thortveitite-type Mg₂As₂O₇ (C2/m), uniaxial [100] strain of +1.6%, laterally clamped by HSE06@PBE => computed smallest direct gap 5.065 eV
InAlO3 (Imma), -2% biaxial strain in the (010) plane by PBE => computed smallest direct gap 1.987 eV
orthorhombic AuBiCl₄ (Cmmm) by HSE06@PBE => computed smallest direct gap 1.920 eV
LiBiO3 (R-3) by PBE => computed smallest direct gap 1.299 eV; vs measured: LiBiO3 (Pccn): optical gap 1.7 eV (diffuse reflectance)
rhombohedral MgPbN₂ (R3̄m) by GW (G0W0@PBE) => computed smallest direct gap 0.857 eV
trigonal Au₂BiInO₄ (P3̄m1) by HSE06 => computed smallest direct gap 2.783 eV
MgSiN2 (P3m1) by PW91 => computed smallest direct gap 1.622 eV; vs measured: MgSiN2 (Pna21): smallest direct gap 6.35 eV (film, optical transmittance)
orthorhombic KLaTi₂O₆ (Pmm2), keeping the KLaHf₂O₆ lattice by vdW-DF-cx => computed smallest direct gap 2.374 eV
hexagonal BP (P6₃mc), keeping the BAs lattice by GW (G0W0@LDA) => computed smallest direct gap 3.279 eV; vs measured: BP (F-43m): smallest direct gap 4.25 eV (film, photo- and electroreflectance)
orthorhombic KO₃Cl (Pnma), sheared by +4.5% between the [001] and [100] axes by GLLB-SC => computed smallest direct gap 8.686 eV; vs measured: unstrained KO3Cl (P21/m): band gap 8.0 eV (reflection and photoemission yield spectra)
B3 AlAs, under an applied pressure of 2 GPa by LDA => computed smallest direct gap 2.128 eV; vs measured: AlAs (F-43m) at ambient pressure: smallest direct gap 3.0 eV (300 K)
monoclinic Li₈SrMgB₄O₁₂ (P2/m) by PBE+D3(BJ) => computed smallest direct gap 4.655 eV
orthorhombic NaSi₂N₃ (Cmc2₁), uniaxial [010] strain of -2.4%, laterally clamped by GW (G0W0@PBE) => computed smallest direct gap 6.357 eV
SnGeO₂, 2D sheet by HSEsol => computed smallest direct gap 3.099 eV
monoclinic BiSbTe₃ (P2/m), uniaxial [010] strain of +3%, laterally clamped by PBE+D3 => computed smallest direct gap 0.218 eV
orthorhombic SrSc₂HfO₆ (Imm2), under an applied pressure of 16 GPa by B3LYP => computed smallest direct gap 6.048 eV